DFT results

Within DFT-PBE, hexagonal BaTiO3 [P63/mmc, hexagonal] is found to have a calculated smallest direct gap of 1.831 eV. In the lab, BaTiO3 (tetragonal, P4mm) shows a smallest direct gap of 3.05 eV (single crystal, 298 K, from k^2 extrapolation, optical absorption edge).
ordered Mg0.5Zn0.5Te [P-4m2, tetragonal] was studied in HSE06@PBE, where its calculated smallest direct gap equals 2.245 eV.
Within DFT-PBEsol, an isolated sheet of ordered ZrS0.5Se1.5 is found to have a calculated smallest direct gap of 0.450 eV.
Within HSE06@PBE, Na3SI [R3] (on the lattice of Ag3SI) is found to have a calculated smallest direct gap of 4.020 eV.
Within DFT-PBE, ordered TlMg0.5Zn0.5H3 [Fm-3m, cubic] is found to have a calculated smallest direct gap of 0.922 eV.
ordered W0.75Mo0.25S2 [Imm2, orthorhombic] (-2% axial strain in the [100] direction) was studied in PBE+D3(BJ), where its calculated smallest direct gap equals 1.452 eV. Measurements on W0.75Mo0.25S2 (alloy, P63/mmc) find a band gap of 2.27 eV (1 layer, 300 K, scanning tunnelling spectroscopy).
Ga3AlN4 [P3m1] (+2% uniaxial strain along [0001], other dimensions held) was studied in HSE06@PBE, where its calculated smallest direct gap equals 3.150 eV. As measured, Ga3AlN4 (alloy, P63mc) has a band gap of 3.95 eV (film, 106 nm, 300 K, spectroscopic ellipsometry).
Ca3In2As4 [Pnnm] (+3% biaxial strain in the (010) plane) was studied in HSEsol, where its calculated smallest direct gap equals 0.639 eV.
alpha-LiH2N (at 6 GPa) was studied in HSE06@PBE, where its calculated smallest direct gap equals 5.683 eV.
Within HSE06@PBE, GeHf2O6 [C2, monoclinic] (+1.2% equibiaxial strain in (100)) is found to have a calculated smallest direct gap of 6.096 eV.
Within DFT-r2SCAN, Si6Ge5C [Cm, monoclinic] (sheared by +5.4% between the [001] and [010] axes) is found to have a calculated smallest direct gap of 0.526 eV.
B1 NaCl was studied in GW (G₀W₀@PBE), where its calculated smallest direct gap equals 8.165 eV. As measured, it has a band gap of 8.5 eV (rock-salt, approximate).